When a Se_N center in K2NiPbN6O12 [Fm-3] (1/12 substitution) is calculated with r2SCAN+rVV10, the total spin moment m_s of the cell is 3 Bohr magnetons and the highest spin moment of any atom is 1.510 Bohr magnetons.
When a neutral O vacancy (3-fold site) in Sr2CdTeO6 [C2/m] (30-atom cell) is calculated with HSE, the theoretical largest E_g near the Fermi energy is 2.302 eV and the theoretical E_gap (HOMO-LUMO) is 2.302 eV. When undoped Sr2CdTeO6 (P21/c) is measured, the band gap is 3.8 eV (powder, diffuse reflectance).
When a Mn_V center (site 1 of 3) in V6MoRu [P4/mmm] (1/24 substitution) is calculated with BEEF-vdW (remark: doubtful: it includes the strain energy of another functional's geometry), the ΔE_sub is -0.43 eV.
We ran r2SCAN+D3(BJ)-ATM on La2LuScO6(11-20) surface [P-6m2] (7.5 Å thick film) and found that its E_vac − E_CBM is 1.38 eV.
We ran HSE on Cl substituting for S in MgCdSTe [I212121] (1 in 8) and found that its theoretical largest E_g near the Fermi energy is 1.947 eV and its theoretical E_gap (HOMO-LUMO) is 0.000 eV.
When Bi2SSeCl2 [P3m1] is calculated with HSE06+D3, the theoretical largest E_g near the Fermi energy is 2.093 eV and the theoretical E_gap (HOMO-LUMO) is 2.093 eV.
When Ca2LaGa6 [P6/mmm] is calculated with r²SCAN, the volume per atom is 23.3 Å3/atom.
We ran GGA-PBEsol on ordered Mg0.4Cd0.6S0.2Te0.8 [R3m] (remark: without LO-TO splitting) and found that its highest-frequency Γ mode without LO–TO splitting is 290 cm^-1.
When a neutral Cs vacancy in CsB3H8 [Cmcm] (72-atom cell, from the pure elements) is calculated with r2SCAN+rVV10 (remark: doubtful: it includes the strain energy of another functional's geometry), the defect formation energy is 5.86 eV.
We ran GGA-PBEsol on Y4SiAs2Se(1 0 0) surface [I-4m2] (8.6 Å thick film) and found that its density of states within about 0.2 eV of the Fermi energy is 0.172 states/eV per atom.
We ran BLYP on the (100) surface of LaCoN3 [P-1] (16.2 Å film) and found that its ionization energy is 2.42 eV.
We ran r²SCAN on PdAuIn2(1 1 0) surface [Fm-3m] (9.4 Å thick film) and found that its electron work function is 4.40 eV.
When ordered Ba0.5Ca1.5CoNaN [Fmmm] is calculated with SevenNet-0 (machine-learned potential), the bulk modulus B is 48 GPa.
When an In_Hg center (site 1 of 3) in Cd2Hg5Te7 [I-4m2] (1/10 substitution) is calculated with HSE (remark: doubtful), the ΔE_sub is 0.28 eV.
We ran HSE on a neutral N vacancy (site 2 of 2) in Zr3Mo3N4 [R32] (40-atom cell, from the pure elements) (remark: doubtful: it includes the strain energy of another functional's geometry) and found that its defect formation energy is 2.39 eV.
When Ba4SO3 [Cmce] is calculated with GGA-PBEsol, the conduction-band effective mass is 0.49 m_e.
We ran r2SCAN+SOC on W4Mo [I4/m] and found that its density of states within about 0.4 eV of the Fermi energy is 0.446 states/eV per atom.
We ran PET-OMat-S (machine-learned potential) on a neutral Pt-on-Zn antisite (8-fold site) in Mg5PtZn4 [P4/mmm] (40-atom cell, from the pure elements) (remark: doubtful: it relaxed to a cell whose proportions differ from the given one's by over 8%) and found that its defect formation energy is -1.79 eV.
We ran MACE-MPA-0 (machine-learned potential) on a Bi_Si center (next to 1 Ge, 4 Si and 5 W) in W3GeSi5 [Fmm2] (1/15 substitution) and found that its ΔE_sub is 4.40 eV.
We ran HSE on a Be_Mg center in pyrite-type magnesium dioxide (1/16 substitution) and found that its theoretical largest E_g near the Fermi energy is 6.523 eV and its theoretical E_gap (HOMO-LUMO) is 6.523 eV. Measurements on MgO2 (Pa-3) find an optical gap of 4.41 eV (nanostructure, UV-Vis absorption).
When the (110) surface of Ga2SiSe [I-42d] (4.0 Å film) is calculated with optPBE-vdW (remark: doubtful: it includes the strain energy of another functional's geometry), the specific surface energy is 0.58 J/m2.
When an As_N center in Ti3InN [Cmmm] (1/6 substitution) is calculated with HSE12, the density of states within about 0.4 eV of the Fermi energy is 0.417 states/eV per atom.
When a Cl_S center (site 2 of 2) in a sheet of ordered W0.75Mo0.25STe (1/12 substitution) is calculated with r²SCAN, the lattice constant a is 3.383 Å, the unit-cell parameter b is 11.70 Å, the geometric thickness (center to center of the outermost atoms) is 3.661 Å, the avg. dopant–NN distance (3 neighbors) is 2.520 Å and the relative change in area per atom is 1.081 %.
We ran r²SCAN on Ca3Pd2(1 0 1) surface [P4/mbm] (14.5 Å thick film) and found that its average nearest-neighbour interatomic distance is 2.878 Å, its film thickness measured between the outermost atomic centers is 13.75 Å and its shortest interatomic distance is 2.734 Å.